DFT results

r2SCAN meta-GGA run on Heusler GaNi2Ta finished: cell volume per atom = 13 Å³/atom [experiment: volume 13.05 Å³/atom (diffraction)]
SOGGA run on Cd4Ni3 (space group I4/mmm, tetragonal) finished: cell volume per atom = 15 Å³/atom
r2SCAN+D3(BJ) run on Mo2SSeTe2 (space group Cm, monoclinic), two-dimensional crystal, 2 layers finished: cleaving energy = 0.5 J m⁻²
r2SCAN meta-GGA run on ScInGa2O6 (space group Imm2) finished: average electron effective mass = 0.30 m_e
GGA-PBEsol run on Ca5GaGe2 (space group I4/mcm), neutral Ga vacancy, 32-atom cell finished: N(E) within ~0.4 eV of EF = 0.602 states/eV per atom
r2SCAN+rVV10 run on γ′-GaSe, two-dimensional crystal, 2 layers finished: conduction band minimum below the vacuum level = 3.8 eV [experiment: GaSe (phase not stated): electron affinity 3.35 eV]
HSE06 hybrid DFT run on Pb8Mg4Se11I (space group P-3m1, trigonal) finished: calculated maximum bandgap in the neighbourhood of the Fermi energy = 0.636 eV, calculated gap between the highest occupied and lowest unoccupied levels = 0.000 eV
r2SCAN meta-GGA run on LaCoZn (space group P-62m), (10-10) surface, 12.1 Å film finished: work function Φ = 2.8 eV